Simulation summary

compound & space group & case & functional & remark & result & experiment \\
\hline
ScTiNi2Ga2 & P63/mmc & - & DFT (r2SCAN) & - & energy of formation -0.60 eV per atom & - \\
FeOsO4 & #109 & - & hybrid DFT (HSE06) & - & calculated band gap 1.34 eV & - \\
Fe3F8 & #38 & - & r2SCAN+U & - & density 3.39 g/cm³; energy above competing phases 55 meV/atom; states at Fermi level 0.17 per eV per atom & - \\
Ta2O5 & #191 & - & DFT (r2SCAN) & - & net moment 0.00 μB per atom & - \\
TiMn & #221 & - & DFT (r2SCAN) & - & density 6.16 g/cm³; energy above competing phases -21 meV/atom; cohesive energy 4.08 eV/atom; states at Fermi level 0.89 per eV per atom & - \\
GdBrCl & #160 & - & r2SCAN+rVV10 & the magnetic order is undecided & largest atomic moment 7.30 μB; magnetisation 1.12 T; lead of parallel spins over the best other order 1 meV per magnetic atom & - \\
LiFe2O3 & #2 & - & r2SCAN+U & - & density 4.99 g/cm³; states at Fermi level 0.107 per eV per atom & - \\
cubic Hf3N4 & #220 & - & DFT (r2SCAN) & - & volume 10.8 Å³ per atom & volume = 10.75 Å³/atom (diffraction) \\
UBN2 & #11 & - & the learned potential PET-OMATPES & - & height above the crystal of the lowest other structure found, in a learned potential at its own relaxed structures -8 meV per atom & - \\
Ti3O5 & C2/m & compare: mixture & DFT (LDA) & - & volume in LDA 10.18 Å³ per atom; formation energy in LDA -3.334 eV per atom & Ti3O5 (Cmcm): volume = 10.77 Å³/atom (diffraction); Ti3O5 (α): formation enthalpy = -2459.1 kJ/mol (single crystal, 298.15 K) \\
Rb2LiAgTe2 & P-4m2 & - & DFT-PBE & - & density 4.48 g/cm³; energy above competing phases -7 meV/atom; cohesive energy 2.60 eV/atom & - \\
YTeI & C2/m & - & r2SCAN+D4 & - & calculated least direct gap 1.40 eV & - \\
Na2HfO3 & #12 & - & DFT-PBE & - & energy of formation -2.58 eV per atom & - \\
Zn2P2S6 & #12 & - & hybrid DFT (HSE06) & - & calculated band gap 3.15 eV & optical gap = 3.3 eV (taking the gap as direct, at room temperature, from a Tauc plot of absorption, on a single crystal) \\
ZnHfNb2N4 & #58 & - & DFT (r2SCAN) & - & net moment 0.00 μB per atom & - \\
CuCl & I41/amd & - & hybrid DFT (HSE06) & - & calculated band gap 2.97 eV & CuCl (F-43m): band gap = 3.5 eV (direct) \\